DFT results

When Lu$_2$O$_2$S (P$\bar{3}$m1, trigonal) is calculated with r²SCAN, the hole mass (harmonic mean over directions) is 0.915 m_e. When MgSe$_4$Zn$_3$ (P3m1, trigonal) ((0001) biaxial strain, ε = +4.5%) is calculated with PBE, the strain normal to the (0001) plane is -2.721 %. When LaMnSi$_2$ (Cmcm, orthorhombic) ((100) biaxial strain, ε = +1.2%) is calculated with RPBE, the density of states within about 0.2 eV of the Fermi level is 0.386 states/eV per atom, the spin polarisation near the Fermi level is -14.55 % and the largest spin moment on one atom is 1.963 μB. When LaMnSi2 (Cmcm) is measured, the ordered moment is 2.07 μB (for Mn, give or take 0.19, at 2 K, by neutron diffraction, on a powder). We ran PBE+U on Mn2BiCl (P-6m2) and found that its calculated band gap is 0.00 eV. When cubic perovskite BaO$_3$Ti is calculated with vdW-DF-cx, the mean electron mass is 0.56 m_e. Experimentally, BaO3Ti (phase not stated) has an electron mass of 10 m_e (smallest effective mass, slightly oxygen-deficient). When Br$_3$Cl$_3$Cs$_2$Sn$_2$ (Pmm2, orthorhombic) is calculated with r²SCAN, the hole mass (harmonic mean over directions) is 0.130 m_e. We ran PBE on LiO$_4$V$_2$ (Fd$\bar{3}$m, cubic) (Fd-3m symmetry before optimization) and found that its volume is 10.1 Å³/atom. When LiO4V2 (Fd-3m) is measured, the volume is 10.00 Å³/atom (295 K, diffraction). We ran rev-vdW-DF2 on Ge$_2$SSe (R$\bar{3}$m, rhombohedral) and found that its bulk modulus is 60 GPa.